MoReSe4 (P-6m2); r2SCAN meta-GGA; magnetic moment: 0.17 μB/atom
manganese dioxide (Fd-3m), biaxially strained by -1.5% in the (001) plane; CHGNet 0.3.0+D3(BJ) (machine-learned potential); energy relative to the unstrained cell: 1.703 meV/atom; mean in-plane stress, positive in tension: -1.583 GPa
CoPtCu6 (P-6m2), biaxially strained by +1.5% in the (0001) plane; DFT (PBE); lattice constant a: 5.291 Å; lattice constant c: 4.189 Å; density: 10.38 g/cm³; mean distance to the nearest neighbour: 2.586 Å; shortest distance from Pt to its first shell of neighbours: 2.615 Å; longest distance from Pt to its first shell of neighbours: 2.646 Å
hcp ruthenium (P63/mmc); DFT (PBE); volume: 13.7 Å³/atom [experiment: volume = 13.55 Å³/atom (diffraction)]
Zr3SSe5, sheet; DFT-LDA (remark: doubtful); electron affinity: 5.38 eV
Zn8S5Se3 (P3m1), -2% [1-100] uniaxial strain; HSE06@PBE; calculated band gap: 2.41 eV
HZO (Pmmn), shear strain of +2.25% between the [100] and [001] directions; DFT (PBEsol); energy relative to the unstrained cell: 0.496 meV/atom; shear stress: 0.648 GPa
Ta2ZnSn (Pmmm), under biaxial strain of +1.6% in the (001) plane, other dimensions fixed; SCAN (remark: doubtful); mean Fermi velocity: 4.664 10⁵ m/s
AuCuSnBi (P2/m), -0.8% uniaxial strain along [010]; DFT (PBE) (remark: doubtful); mean transverse strain: 0.338 %
α-silicon nitride, biaxially strained by +1% in the (0001) plane; GFN1-xTB (tight binding); volume: 11.6 Å³/atom [experiment: unstrained Si3N4 (P31c): volume = 10.49 Å³/atom (diffraction)]
rock-salt InSe (Fm-3m); PBEsol+SOC; density of states within about 0.2 eV of the Fermi level: 0.482 states/eV per atom
Cu2InGaO4 (Pmma), +4.5% [001] uniaxial strain; DFT (PBE); energy relative to the unstrained cell: 11.36 meV/atom; uniaxial stress, positive in tension: 6.278 GPa
FeCoPd2 (I-4m2); r2SCAN meta-GGA; magnetic moment: 1.42 μB/atom
TaW3S7Se (P3m1); GFN1-xTB (tight binding); density of states within about 0.4 eV of the Fermi level: 0.233 states/eV per atom
Au3Cd (Pm-3m); DFT (PBEsol); formation energy: -0.13 eV/atom
B3N2Sb (P63/mmc); rVV10; lowest optical phonon at the zone centre (negative if imaginary): -461.2 cm⁻¹